Simulation summary

delafossite CuAlO$_2$ (R-3m) by hybrid DFT (HSE06) -> calculated bandgap 3.48 eV
In$_3$GaAs$_4$ (Pmm2) by MS0 -> calculated bandgap 0.00 eV [measured: In3GaAs4 (alloy, F-43m): band gap 0.57 eV (13 K, photoluminescence)]
Mg$_2$Cu (P6$_3$/mmc) by DFT (r2SCAN) -> calculated bandgap 0.00 eV [measured: Mg2Cu (Fddd): band gap 0 eV (metallic, no gap)]
Ag3Ga (P-6m2) by DFT (PBEsol) -> calculated bandgap 0.00 eV
Ba$_2$LaAsO$_6$ (Fm-3m) by hybrid DFT (HSE06) -> calculated bandgap 5.63 eV
TiNbWAg (Pmmm), at the lattice parameters of TiNbWRu by hybrid DFT (HSE06) -> calculated bandgap 0.00 eV
ZnIn$_2$SnO$_6$ (R3), -2.4% strain applied along the [0001] axis by r²SCAN0 (remark: doubtful: the step to a band edge, which was taken from another method's bands, may not hold here) -> calculated bandgap 4.09 eV
β-MoB$_2$, at p = 10 GPa by HSE12s -> calculated bandgap 0.00 eV [measured: MoB2 (hexagonal, P6/mmm) at ambient pressure: band gap 0 eV (metallic, no gap)]
epsilon-Fe by HISS -> calculated bandgap 0.00 eV [measured: Fe (Im-3m): band gap 0 eV (a metal, no gap)]
CaGaGeH (P3m1) by LDA (VWN) -> calculated bandgap 0.30 eV
CdMg3SSeTe2 (#8) by hybrid DFT (HSE06) -> calculated bandgap 2.37 eV
Sc$_2$Te$_3$ (R-3c) by SCAN+rVV10 -> calculated bandgap 0.64 eV